crystal; space group; system; expt.; method; remark; result
SrSbH; P2₁/m; -; -; r2SCAN+rVV10; -; states at Fermi level 0.133 per eV per atom
LiBS₄; C2/c; -; -; DFT-LDA; -; "depth of absorption at 30.4 nm by TDDFT 247.8 nm; depth of absorption at 58.4 nm by TDDFT 16.1 nm; reflectance at 30.4 nm by TDDFT 0.25 %; reflectance at 58.4 nm by TDDFT 11.4 %; depth of absorption at 30.4 nm over that at 58.4 nm 15.4"
Bi₂OS₂; P4/nmm; -; -; r2SCAN+rVV10; -; "density-of-states mass of the electrons 1.47 mₑ; electron mass in the lightest direction 0.17 mₑ; electron mass in the heaviest direction 22.98 mₑ; electrons' distance to the next band at their edge 0.12 eV; density-of-states mass of the holes 1.18 mₑ; hole mass in the lightest direction 0.14 mₑ"
TlCdCl3; Pnma; -; -; r²SCAN; -; electronic permittivity 3.94
CdPbGeS₄; I4̄; -; -; DD-RSH-CAM with spin-orbit coupling; -; calculated excess of the least direct gap over the band gap by DD-RSH-CAM 0.22 eV
ThSeS; Pnma; -; -; r2SCAN+rVV10; -; volume 24 Å³ per atom
Nb4TcSb; P3m1; -; -; isotropic Eliashberg theory in r2SCAN; -; superconducting temperature by isotropic Eliashberg theory in r2SCAN 2.1 K
PdHf₂H₂; I4/mmm; -; -; r²SCAN; -; formation energy -0.6 eV per atom
PtNaSb; F4̄3m; -; -; r²SCAN; -; magnetic moment 0.0 μB per atom
K₂O₂; Cmce; carriers: electrons, per-atom: 0.05; -; GGA-PBEsol; -; "superconducting temperature with 0.05 electrons per atom 16.6 K; superconducting temperature by anisotropic theory with 0.05 electrons per atom 16.9 K; electron-phonon coupling λ with 0.05 electrons per atom 0.95; logarithmic mean energy of the phonons that couple with 0.05 electrons per atom 23.2 meV"
Ru₂MoSc; Fm3̄m; -; -; phonons alone in r2SCAN, at 300 K; -; mean free path of electrons at 300 K 2.4 nm
PdSn; Pm-3m; -; -; GGA-PBE; -; formation energy -0.4 eV per atom
NbTi₂O₂N₃; C2/m; -; -; r²SCAN; -; magnetic moment 0.0 μB per atom
Th2SbN2; I4/mmm; -; -; r²SCAN; -; magnetic moment 0.0 μB per atom
Ti₂CsSb₂H; P4/mmm; -; -; GGA-PBEsol; -; resistivity at 300 K of a square wire 8 nm wide 29.4 μΩ cm
NaCuO2; C2/m; -; -; AMSET (r2SCAN's bands fitted to HSE06's, with spin-orbit coupling); -; "mobility with 10¹⁹ holes per cm³ at 300 K by AMSET 3 cm²/(V s); rate at which polar phonons scatter holes in the pure crystal at 300 K 111.5 per ps; share of polar phonons in the pure crystal's scattering of holes at 300 K 94 %"
NaHfSeS; R-3m; -; -; r2SCAN+rVV10; -; "density 6.36 g/cm³; energy above competing phases 68 meV/atom; cohesive energy 4.96 eV/atom; states at Fermi level 0.34 per eV per atom"
Na2AlSi; P4/nmm; compare: mixture; -; LDA against the same mixture; -; energy in LDA above the mixture of its competing phases 21 meV per atom
NaAlSi2S6; Cc; -; -; r²SCAN; -; calculated least direct gap 3.36 eV
In₂BaPo₄; I4̄; -; -; r2SCAN+rVV10; -; "density 7.01 g/cm³; energy above competing phases 59 meV/atom; cohesive energy 3.17 eV/atom"
α-Ti₄Bi₂O₁₁; -; -; optical gap 3.24 eV (monoclinic, powder, UV-Vis diffuse reflectance); HSE; -; calculated band gap 3.6 eV
PbZrP₂O₈; I4̄m2; -; -; r²SCAN; -; bulk modulus 143 GPa
NbY₂N₃; Immm; -; -; r²SCAN; -; "density 6.67 g/cm³; energy above competing phases 114 meV/atom; cohesive energy 6.48 eV/atom; states at Fermi level 0.37 per eV per atom"
Ti2SnC MAX phase; P63/mmc; -; linear thermal expansion coefficient 10 10⁻⁶/K (211 MAX phase, polycrystal, dilatometry); GGA-PBEsol; -; "mean linear thermal expansion at 300 K in the full quasi-harmonic approximation by PBEsol 8.1 10⁻⁶/K; share of the other modes' expansion at 300 K that stiffening modes cancel, by PBEsol 0.0 %; mismatch with 8 × 10⁻⁶/K of the mean linear thermal expansion from 300 to 1000 K by PBEsol 1.0 10⁻⁶/K"
TiO₂-II; -; -; TiO2 (Pbcn): optical gap 3.18 eV (nanostructure, roughly, taken as an indirect gap, at an unstated temperature, by EELS and diffuse reflectance, on a nanocrystalline powder); r2SCAN+rVV10; -; calculated band gap 3.1 eV
GeF₃; P2₁; -; -; r²SCAN; -; volume 15 Å³ per atom
Ba₂H₃Cl; P3̄m1; -; -; r2SCAN+rVV10; -; formation energy -1.3 eV per atom
α-BiBr; C2/m; -; -; r2SCAN+D4; -; "holes' least distance to the next band, among the states near their edge 0.04 eV; hole mass in the lightest direction 0.43 mₑ; hole mass in the heaviest direction 0.86 mₑ; holes' distance to the next band at their edge 0.13 eV"
Nb₂ZnS₄; Pmc2₁; -; -; HSE; -; calculated least direct gap 0.95 eV
Ti₂O₃S; C2; -; -; r²SCAN; -; static dielectric constant 67
K3TmV2O8; P-3m1; -; -; HSE; 4f levels left out; calculated band gap 5.0 eV
Zn₂GeO₄; I4̄2m; -; Zn2GeO4 (R-3): static permittivity 7.02 (polycrystal, infrared dispersion analysis); r²SCAN; -; static dielectric constant 7